[rSCAN] TlVO3 [R-3, no. 148]: calculated energy band gap = 1.75 eV
[PET-OMat-S (machine-learned potential)] Ga3Sn [Cm, no. 8]: bulk elastic modulus = 42 GPa
[r²SCAN+D3(BJ)] rocksalt CdO (001) surface, 14.1 Å film: calculated direct gap E_g,dir = 1.487 eV [experimental value: bulk CdO (Fm-3m): smallest direct gap = 2.35 eV (295 K)]
[HSE03] ordered Y3In0.5Al0.5N4 [C2/m, no. 12]: calculated maximum bandgap in the neighbourhood of the Fermi energy = 1.470 eV, calculated occupied-unoccupied gap = 1.470 eV
[DFT (PBEsol)] CoPdNi (110) surface [I4mm, no. 107], 7.3 Å film: surface energy γ = 2.25 J m⁻²
[SCAN] Al6P2As3Sb (010) surface [Cm, no. 8], 12.1 Å film: electron affinity χ = 3.76 eV
[DFT (r2SCAN)] ZrGeSi2N4O2 [P1] (remark: doubtful: it includes the strain energy of another functional's geometry): enthalpy of mixing ΔH_mix from the Cc end members GeSiN2O and ZrSiN2O = 39.21 meV/atom
[optB88-vdW] Ta3NbS8 [P-3m1]: calculated energy band gap = 0.00 eV
[DFT (PBE)] ordered Ge0.5Si0.5S2 [I-4, no. 82], boron-for-germanium substitution, 1 in 5: highest spin magnetic moment among all atomic sites = 0.093 μB
[revPBE] corundum-type In2O3: mean atomic volume = 13.8 Å³/atom [experimental value: volume = 12.61 Å³/atom (diffraction)]
[DFT (PBEsol)] Pd4S (100) surface [P-42_1c, no. 114], 5.1 Å film: density of states within about 0.2 eV of the Fermi energy = 1.037 states/eV per atom
[DFT (PBEsol)] TiFe, (110) film, about 12 Å thick, with Zn for the outermost Fe: work function φ = 4.77 eV
[DFT (PBEsol)] ThCu2Si2 (100) surface [P4/nmm, no. 129], 6.1 Å film: work function φ = 4.10 eV
[DFT (PBEsol)] NaGe5 [P-421m], In substituting for Ge (7-fold site), 10% In (remark: doubtful): density of states within about 0.4 eV of the Fermi energy = 0.228 states/eV per atom
[WC] Pt2Ni [P-3m1]: density of states within about 0.2 eV of the Fermi energy = 1.557 states/eV per atom, Fermi-surface average of v_F = 3.374 10⁵ m/s, spin polarisation in the vicinity of the Fermi level = -47.05 %, highest spin magnetic moment among all atomic sites = 0.826 μB
[DFT (LDA)] Au2AgSn (11-20) surface [P-6m2, no. 187], 4.2 Å film: work function φ = 4.61 eV
[RPBE] ordered Sr0.5Ca1.5ZnWO6 [P1, no. 1] (remark: doubtful: it includes the strain energy of another functional's geometry): formation energy per atom = -2.21 eV atom⁻¹
[hybrid DFT (HSE06)] BAlN2 [P3m1]: calculated direct gap E_g,dir = 6.429 eV
[hybrid DFT (HSE06)] LuScGa2O6 [P-3m1]: calculated energy band gap = 4.54 eV
[DFT (PBE)] TaMo, (100) film, about 10 Å thick, with W for the outermost Ta (remark: doubtful): spin polarisation in the vicinity of the Fermi level = -12.19 %, highest spin magnetic moment among all atomic sites = 0.473 μB
[DFT (r2SCAN)] CaMoO4 [I41/amd]: effective mass of electrons = 1.21 m_e
[DFT (r2SCAN)] Zr3MoC4 [R-3m], B substituting for C (next to 3 Mo and 3 Zr), 6.25% B: lattice parameter a = 3.269 angstrom, c = 32.04 angstrom, average nearest-neighbor distance at the 6-coordinate dopant site = 2.318 angstrom, volume change per atom = 0.506 %
[LAK] ordered Hf0.25Ti0.25Zr0.5O2 [P-1, no. 2] (remark: doubtful): effective mass of electrons = 1.24 m_e
[PET-OMAD-S (machine-learned potential)] Ti5NbN6 (100) surface [C2/m, no. 12], 9.0 Å film: surface energy γ = 2.80 J m⁻²